Simulation summary

Calculations on PtHg [P4/mmm] with r2SCANh yield a unit-cell edge length a of 2.995 angstrom and a lattice parameter c of 3.898 angstrom. Measurements on it find a = 2.971, c = 3.825 Å (diffraction).
Calculations on tolbachite (CuCl2) [C2/m] with revPBE yield a calculated energy gap of 0.77 eV.
With RPBE, we obtain for SnZrS3 [#62] (remark: it relaxed far from the starting structure) a calculated min. direct gap of 1.38 eV. Experiment gives it a band gap of 1.21 eV (powder, optical measurement).
Calculations on CdI2-type vanadium(II) chloride [#164] with r2SCAN yield a unit-cell edge length a of 3.571 angstrom and a lattice parameter c of 6.099 angstrom. In the lab, it shows a = 3.601, c = 5.835 Å (CdI2 type).
Calculations on Ag2Mo2O7 [P-1] with HSE06+D3 (remark: of the electrons alone, at long wavelengths) yield an optical index n of 2.14 and a Δn of 0.169.
Calculations on C15 Fe2Lu [#227] with AM05 yield an E_f of -0.13 eV per atom.
Calculations on Os2KO6 [#227] with rVV10 yield a mean atomic volume of 14.9 A^3/atom. In experiments on Os2KO6 (Fd-3m), the volume is 14.25 Å³/atom (diffraction).
With PBE+D3, we obtain for MoI2 [Cmce] a unit-cell edge length a of 15.589 angstrom, a lattice constant b of 12.528 angstrom and a lattice parameter c of 12.523 angstrom. As measured, it has a = 15.803, b = 12.562, c = 12.562 Å (diffraction, on the paper's own axes).
With PBEsol, we obtain for B1 lithium hydride a bulk elastic modulus of 37 GPa. In the lab, LiH (Fm-3m) shows a bulk modulus of 35.7 GPa (NaCl structure).
Calculations on trirutile cobalt antimonate with RPBE yield a local spin moment on Co of 2.52 Bohr magnetons. In the lab, it shows an ordered moment of 3.3 μB (for Co, give or take 0.2, extrapolated to 0 K, by neutron diffraction).
With r2SCAN, we obtain for terbium iron garnet (Tb3Fe5O12) (remark: 4f moments left out) a net spin moment of 0.25 μ_B/atom. Measurements on it find a saturation moment per atom of 0.91 μB (garnet, saturation moment at 0 K).
With AM05, we obtain for ScF3 [Pm-3m] an orientation-averaged shear modulus G of 42.4 GPa, a Young's modulus of a randomly oriented polycrystal of 111 GPa, an orientation-averaged Poisson's ratio of 0.302, a single-crystal elastic constant C11 of 243 GPa, a single-crystal elastic constant C12 of 18.3 GPa and a single-crystal elastic constant C13 of 18.3 GPa.
With optB88-vdW, we obtain for half-Heusler BiPdLa an orientation-averaged shear modulus G of 31.4 GPa, a Young's modulus of a randomly oriented polycrystal of 82.4 GPa, an orientation-averaged Poisson's ratio of 0.311, a single-crystal elastic constant C11 of 125 GPa, a single-crystal elastic constant C12 of 46.8 GPa and a single-crystal elastic constant C13 of 46.8 GPa. When it is measured, the Young's modulus is 83 GPa (half-Heusler, polycrystal, spark plasma sintered, PEM).
With vdW-DF3-opt2, we obtain for calcium magnesium silicide [#62] a longitudinal wave velocity v_l of 6.91 km/s, a transverse acoustic velocity of 4.29 km/s and a Θ_D of 499 K.
Calculations on tetragonal dimanganese antimonide with PBE yield a unit-cell edge length a of 3.931 angstrom and a lattice parameter c of 6.430 angstrom. In experiments on it, a = 4.08, c = 6.55 Å (C38).
Calculations on sodium lutetium sulfide [#166] (using the r²SCAN-relaxed structure) with G0W0 from r2SCAN yield a calculated energy gap of 4.01 eV.
Calculations on RbFeMo2O8 [P-3m1] with AM05 yield a local spin moment on Fe of 3.74 Bohr magnetons. In experiments on RbFeMo2O8 (P-3), the ordered moment is 3.9 μB (for Fe, 2 K, neutron diffraction).
Calculations on B1 strontium telluride with revPBE+D3 yield an E_f of -1.76 eV per atom.
With BLYP, we obtain for A15 PbNb3 a unit-cell edge length a of 5.452 angstrom. In the lab, it shows a = 5.333 Å (diffraction).
With r2SCAN, corrected for spin-orbit coupling, we obtain for L12-ordered IrMn3 an E_f of -0.36 eV per atom.
With vdW-DF-cx, we obtain for hexagonal cadmium sulfide a single-crystal elastic constant C33 of 90.8 GPa, a single-crystal elastic constant C44 of 13.3 GPa and a single-crystal elastic constant C66 of 14.5 GPa. As measured, it has a C33 of 94.1 GPa (hexagonal, single crystal, 298 K), a C44 of 14.87 GPa (hexagonal, single crystal, 298 K) and a C66 of 16.3 GPa.
Calculations on chalcopyrite silver gallium selenide [#122] (using the r²SCAN-relaxed structure) with an optimally tuned hybrid with spin-orbit coupling yield a calculated energy gap of 1.67 eV. In experiments on it, the band gap is 1.8 eV.
Calculations on O'3-sodium nickel oxide [#12] with HSE06 yield a local spin moment on Ni of 0.88 Bohr magnetons. Measurements on NaNiO2 (C2/m) find an ordered moment of 1 μB (monoclinic Jahn-Teller distorted layered structure, powder, for Ni, neutron diffraction).
Calculations on 3R-CuLaO2 with r2SCAN+rVV10 yield a unit-cell edge length a of 3.839 angstrom and a lattice parameter c of 16.845 angstrom. Experiment gives it a = 3.833, c = 17.092 Å (delafossite).
With r2SCAN0, we obtain for Ta2Ba3Se9 [#14] a unit-cell edge length a of 7.415 angstrom, a lattice constant b of 12.455 angstrom, a lattice parameter c of 17.790 angstrom and a unit-cell angle β of 97.65 deg. As measured, it has a = 7.358, b = 12.374, c = 17.593 Å (monoclinic Ba3TM2Se9 type, 273 K, single-crystal XRD, on the paper's own axes).
With vdW-DF-cx, we obtain for W2BiSmO9 [#62] a unit-cell edge length a of 32.497 angstrom, a lattice constant b of 5.667 angstrom and a lattice parameter c of 3.973 angstrom. Measurements on it find a = 32.38, b = 5.664, c = 3.996 Å (293 K, diffraction, on the paper's own axes).
With RPBE, we obtain for alpha-PbAlO4B a mean atomic volume of 12.6 A^3/atom. Experiment gives PbAlO4B (Pnma) a volume of 11.33 Å³/atom (diffraction).
With TASK, we obtain for Li3N [P6/mmm] (on the r2SCAN structure) a calculated min. direct gap of 2.17 eV.
Calculations on wolframite InTaO4 [P2/c] with MS2 yield an orientation-averaged shear modulus G of 72.6 GPa, a Young's modulus of a randomly oriented polycrystal of 192 GPa, an orientation-averaged Poisson's ratio of 0.326, a single-crystal elastic constant C11 of 264 GPa, a single-crystal elastic constant C12 of 154 GPa and a single-crystal elastic constant C13 of 152 GPa.
Calculations on α-gadolinium with HSEsol yield a bulk elastic modulus of 40 GPa. In experiments on Gd (P63/mmc), the bulk modulus is 37.9 GPa (α, close-packed hexagonal, 300 K).
With HSE06, we obtain for monazite lanthanum phosphate a high-frequency dielectric constant ε_∞ of 3.17.
Calculations on nickel oxide [#225] with BEEF-vdW yield a zone-centre transverse optical phonon frequency of 325 cm-1. As measured, it has a zone-centre TO phonon of 400 cm⁻¹ (298 K, green NiO, infrared).